Simulation summary

We ran r2SCAN meta-GGA on BeLi2Si (No. 216) and found that its theoretical E_g (direct) is 1.136 eV. We ran DFT (PBEsol) on USbTe (No. 139) and found that its magnetic moment per atom is 0.80 μ_B/atom. Experimentally, USbTe (P4/nmm) has a saturation moment per atom of 0.6433 μB (2 K, vibrating-sample magnetometry). We ran r2SCAN meta-GGA on AlBPSb (No. 6) (biaxial ε_∥ = -3%, (001) plane) and found that its cell parameter a is 6.015 Å, its cell length b is 3.611 Å, its unit-cell parameter c is 6.849 Å, its theoretical density is 4.254 g/cm^3, its nearest-neighbor distance averaged over all atoms is 2.150 Å and its shortest B nearest-neighbour distance is 1.953 Å. We ran HSE06 hybrid DFT on CdPb4Te2Se3 (Cm) and found that its theoretical bandgap energy is 1.10 eV.